Task: estimate the DFT (PBEsol) result for Ga₂AlN₃ [Immm] (-3% uniaxial strain along [100]).
Answer: volume 8.9 Å³ per atom

Q: What does r2SCAN+rVV10 give for TaW₂MoS₈ [Pmm2]?
A: The volume is 18.4 Å³ per atom.

Q: What does rVV10 give for BaPbZr₂O₆ [Pmm2] (+3% uniaxial strain along [001])?
A: The volume is 15.4 Å³ per atom.

Task: estimate the DFT (PBE) result for In6PAs3Sb2 [P3m1] (-1.2% biaxial strain in the (0001) plane).
Answer: volume 30.5 Å³ per atom

Task: estimate the MACE-MPA-0 (machine-learned potential) result for Ca₂LaIrO₆ [R3̄].
Answer: volume 14.4 Å³ per atom

Task: estimate the PET-MAD-S 1.6 (machine-learned potential) result for hafnium(IV) silicate [Imm2] (at 7.5 GPa).
Answer: volume 17.4 Å³ per atom
In the lab, HfSiO4 (I41/amd) at ambient pressure shows a volume of 10.73 Å³/atom (diffraction).

Q: What does DFT (PBE) give for Cd6STe5 [Cm]?
A: The volume is 34.4 Å³ per atom.

Q: What does PET-OMat-S (machine-learned potential) give for TaMnB4 [Pmmm]?
A: The volume is 8.6 Å³ per atom.

Q: What does DFT (PBEsol) give for Mn₂FePtNi₄ [Pmm2] (+1.5% biaxial strain in the (010) plane)?
A: The volume is 11.6 Å³ per atom.

Q: What does DFT (PBEsol) give for In2SbAlN4 [I-4]?
A: The volume is 14.8 Å³ per atom.

Q: What does r2SCAN+D3(BJ) give for CdIn2SnO6 [P-3m1]?
A: The volume is 13.3 Å³ per atom.

Q: What does rev-vdW-DF2 give for Mo2S2TeSe [P3m1] (+0.5% uniaxial strain along [11-20])?
A: The volume is 20.2 Å³ per atom.

Q: What does DFT (PBE) give for Mg₃SSeTe [P3m1] (-1% uniaxial strain along [11-20])?
A: The volume is 27.7 Å³ per atom.

Task: estimate the DFT (LDA) result for Cd₄S₃Se [Pm].
Answer: volume 24.4 Å³ per atom

Task: estimate the PBE+D3(BJ) result for zirconium(IV) selenide [P3̄m1] (-4.5% uniaxial strain along [11-20]).
Answer: volume 23.5 Å³ per atom

Task: estimate the DFT (PBEsol) result for Cd5Se2Te3 [I-4m2] (at 3 GPa).
Answer: volume 30.2 Å³ per atom